Within DFT (PBEsol), a neutral Pb vacancy in SrCa6Pb (P4/mmm) (32-atom cell) is found to have an average outward movement of the atoms coordinating the defect site of 0.102 Å and a maximum change in position of a host atom of 0.335 Å. Within HSE06 hybrid DFT, the (1 1 0) facet of zinc blende HgSe (8.7 Å film) is found to have an electron affinity (EA) of 4.5 eV. NaLiTa₂O₆ (R3, no. 146) was studied in DFT-LDA, where its unit-cell edge length a equals 5.270 Å, its c lattice constant equals 13.62 Å, its ρ_calc equals 7.417 g/cm^3, its mean nearest-neighbour (NN) spacing equals 1.967 Å and its average distance d_avg from Ta to the 6 nearest atoms equals 1.973 Å. Within PET-OMAD-S (machine-learned potential), ScNbSi₂ (Pmc2₁, no. 26) is found to have a modulus of rigidity (Hill average) of 87.73 GPa and a Young's modulus (Voigt–Reuss–Hill average) of 217.1 GPa. Within LAK, Al substituting for Si in MoCoSi (F-43m) (25% Al) (remark: doubtful: the average over energy may be far from the value at the Fermi level itself, and can even change the other way) is found to have a DOS near E_F (about ±0.4 eV) of 0.692 states/eV per atom and a spin polarisation in the vicinity of the Fermi level of 78.61 %. The (010) surface of FeCo2Pt (C2/m) (3.9 Å film) was studied in PET-OMat-S (machine-learned potential), where its E_surf equals 2.2 J m⁻². Within HSE06 hybrid DFT, a (112̄0) surface slab of MgSe (about 8 Å thick, with Te for the outermost Se) is found to have a valence band maximum below the vacuum level of 6.6 eV. The (112̄0) facet of ordered Mg₀.₇₅Zn₀.₂₅O (R3̄m, no. 166) (6.0 Å film) was studied in DFT-LDA (remark: doubtful: it includes the strain energy of another functional's geometry), where its E_surf equals 2.3 J m⁻². The (112̄0) facet of Mg₃STe₂ (P3̄m1, no. 164) (10.0 Å film) was studied in WC, where its valence band maximum below the vacuum level equals 4.8 eV. Within r2SCAN meta-GGA, a vanadium-for-Nb substitution in TaNbC (P3m1, no. 156) (1 in 9) is found to have an energy of substitution of 0.4 eV. Within optB88-vdW, a Hf-for-Zr substitution (Hf_Zr) in CrB-type ZrNi (1 in 12) is found to have a DOS near E_F (about ±0.4 eV) of 0.823 states/eV per atom. Within DFT-LDA, NaInS₂ (R3̄m, no. 166) (remark: doubtful) is found to have a direction-averaged hole mass m_h (harmonic mean) of 0.723 mₑ. Within PBE+rVV10L, the (1 0 0) facet of CaNiZnP₂ (I4̄m2, no. 119) (5.8 Å film) (remark: doubtful: it includes the strain energy of another functional's geometry) is found to have an E_surf of 1.0 J m⁻². A nanosheet of BN (Fmm2, no. 42) (3 layers) was studied in rev-vdW-DF2, where its mean nearest-neighbour (NN) spacing equals 1.449 Å, its thickness excluding van der Waals radii equals 6.618 Å and its mean layer spacing equals 3.308 Å. The (010) surface of WVO4 (Cmmm) (10.3 Å film) was studied in DFT (PBE), where its DOS near E_F (about ±0.2 eV) equals 0.517 states/eV per atom, its spin polarisation in the vicinity of the Fermi level equals 45.11 % and its largest single-site spin moment (m_max) equals 1.391 μ_B. Within DFT (PBEsol), LiAuSn₂ (P3̄m1, no. 164) is found to have a unit-cell edge length a of 4.343 Å, a c lattice constant of 5.328 Å, a ρ_calc of 8.419 g/cm^3, a mean nearest-neighbour (NN) spacing of 2.722 Å and a shortest interatomic distance d_min of 2.664 Å. Within MACE-MPA-0 (machine-learned potential), ScIn2AlN4 (Pmmm) is found to have a heat of formation of -0.5 eV per atom. The (0 1 0) facet of ottemannite Sn₂S₃ (Pnma, no. 62) (5.7 Å film) was studied in DFT (PBEsol), where its electron affinity (EA) equals 4.3 eV. In the lab, Sn2S3 (Pnma) shows an electron affinity of 3.56 eV (single crystal, 300 K, XPS and IPES). monoclinic KO₃Cl (P2₁/m, no. 11) was studied in HSE06+D3(BJ), where its calculated widest gap in the density of states around E_F equals 7.208 eV and its calculated HOMO-LUMO gap equals 7.208 eV. As measured, it has a band gap of 8.0 eV (reflection and photoemission yield spectra). Within DFT (PBE), an O-for-B substitution (O_B) (site 1 of 2) in ZrAlB₄ (Pmmm, no. 47) (1 in 16) is found to have a DOS near E_F (about ±0.4 eV) of 0.200 states/eV per atom. Within DFT (PBE), a neutral Co-on-Lu antisite defect (Co_Lu) in LuCoMnSi₂ (I4̄m2, no. 119) (25-atom cell) (remark: doubtful) is found to have a DOS near E_F (about ±0.4 eV) of 0.755 states/eV per atom, a spin polarisation in the vicinity of the Fermi level of -24.41 %, a total magnetic moment per cell of 10.16 μ_B and a largest single-site spin moment (m_max) of 2.100 μ_B. The (112̄0) facet of ZnTe (P6₄22, no. 181) (7.8 Å film) was studied in DFT (PBE), where its calculated minimum vertical band gap equals 0.612 eV. Experiment gives bulk ZnTe (F-43m) a band gap of 2.26 eV (bulk). The (0 0 1) facet of Fe₂As (P4/nmm, no. 129) (17.3 Å film) was studied in DFT (PBEsol), where its E_surf equals 1.1 J m⁻². Within PET-OMat-S (machine-learned potential), Cd3FeO4 (Fmmm) (remark: not the ground state) is found to have a mean atomic volume of 16 Å^3/atom.